crystal & symmetry & system & theory & remark & result & measured \\
\hline
Mo$_{3}$Ni$_{2}$O$_{8}$ & P6$_{3}$mc & Mo-site Sb, 1 of 6 replaced & PBEsol+U & - & calculated largest eigenvalue gap in the neighborhood of the Fermi level 0.818 eV; calculated energy gap between occupied and unoccupied states 0.818 eV & undoped Mo3Ni2O8 (polar hexagonal A2Mo3O8 (kamiokite type), P63mc): band gap = 1.7 eV (single crystal, optical transmittance) \\
InSiTe3 & P-31m & Sr substituting for In, 1 in 6 & HSE06+D3(BJ) & - & calculated largest eigenvalue gap in the neighborhood of the Fermi level 0.823 eV; calculated energy gap between occupied and unoccupied states 0.000 eV & - \\
RbSb & P2$_{1}$2$_{1}$2$_{1}$ & Sb-site Sn (7-fold site), 1 of 16 replaced & r²SCAN+rVV10 & doubtful & calculated largest eigenvalue gap in the neighborhood of the Fermi level 0.344 eV & undoped RbSb (P212121): band gap = 0.88 eV \\
Zn2V3O8 & C2/m & - & mBEEF & doubtful & calculated largest eigenvalue gap in the neighborhood of the Fermi level 0.662 eV & - \\
TaBa$_{2}$N$_{3}$ & C2/c & N-site C (site 1 of 4), 1 of 12 replaced & DD-r²SCANH & doubtful & calculated largest eigenvalue gap in the neighborhood of the Fermi level 1.339 eV & - \\
Li2HOCl & P4mm & neutral H vacancy, 40-atom cell & rVV10 & - & calculated largest eigenvalue gap in the neighborhood of the Fermi level 3.965 eV; calculated energy gap between occupied and unoccupied states 1.094 eV & - \\
MnCO3 & P2/c & Sn substituting for C, 1 in 6 & HSE06 hybrid DFT & not the ground state & calculated largest eigenvalue gap in the neighborhood of the Fermi level 3.342 eV; calculated energy gap between occupied and unoccupied states 3.342 eV; net spin magnetization integrated over the cell 30 Bohr magnetons; largest local spin magnetic moment μ$_{spin}$ 4.427 Bohr magnetons & - \\
MgSc4ZnO8 & R3m & In substituting for Zn, 1 in 4 & DD-PBE0 & - & calculated largest eigenvalue gap in the neighborhood of the Fermi level 3.946 eV; calculated energy gap between occupied and unoccupied states 1.574 eV; net spin magnetization integrated over the cell 1 Bohr magnetons; largest local spin magnetic moment μ$_{spin}$ 0.178 Bohr magnetons & - \\
CdZn4Te5 & Cm & - & HSE06 hybrid DFT & - & calculated largest eigenvalue gap in the neighborhood of the Fermi level 2.013 eV; calculated energy gap between occupied and unoccupied states 2.013 eV & - \\
BeMgSi$_{2}$P$_{4}$ & I-4 & Si-site Sn (site 2 of 2), 1 of 10 replaced & HSE06 hybrid DFT & - & calculated largest eigenvalue gap in the neighborhood of the Fermi level 1.961 eV; calculated energy gap between occupied and unoccupied states 1.961 eV & - \\
Pb2SO4F2 & C2/c & Cl substituting for F, 1 in 8 & HISS & - & calculated largest eigenvalue gap in the neighborhood of the Fermi level 5.570 eV; calculated energy gap between occupied and unoccupied states 5.570 eV & - \\
Sn3PtS5Se3 & Pm & - & DD-RSH-CAM & - & calculated largest eigenvalue gap in the neighborhood of the Fermi level 1.539 eV; calculated energy gap between occupied and unoccupied states 1.539 eV & - \\